First-principles data

TaRuMgO6 in No. 102 was studied in DFT (r2SCAN), where its Ru–O nearest-neighbor distance equals 1.93 Å, its Ta–O nearest-neighbor distance equals 1.96 Å and its Mg–O nearest-neighbor distance equals 2.06 Å. CuAcRbO3 in No. 12 was studied in r2SCAN+U, where its hull distance equals 10 meV/atom, its density equals 6.80 g/cm^3 and its formation energy per atom including spin-orbit coupling equals -2.193 eV/atom. CaRbBrCl2 in No. 99 was studied in r2SCAN+rVV10, where its energy spacing of the two uppermost valence bands equals 0.00 eV. Ca3Ag2 in P4/mbm was studied in DFT (r2SCAN), where its bare intraband plasma frequency ħω_p equals 3.95 eV, its minimum principal-axis bare plasma energy ħω_p,min equals 3.80 eV, its lowest bulk plasmon energy equals 4.02 eV, its transparency bandwidth above the plasmon resonance equals 0.00 eV, its −ε′/ε″ (633 nm) equals 1.7 and its total solar absorptance of an opaque surface equals 25 %. Within DFT (r2SCAN), Ag2Br2F in No. 62 is found to have an atomic volume of 22.4 Å³/atom. C6H8BrN3O2 in No. 14 was studied in r2SCAN+rVV10, where its atomic volume equals 9.8 Å³/atom. In the lab, C6H8BrN3O2 (P21/c) shows a volume of 10.66 Å³/atom (293 K, diffraction). Within DFT (r2SCAN), Al3Pd2Ca in No. 191 is found to have a bulk elastic modulus of 106 GPa. SnNi9Cr2 in No. 123 was studied in DFT (r2SCAN), where its bulk elastic modulus equals 191 GPa.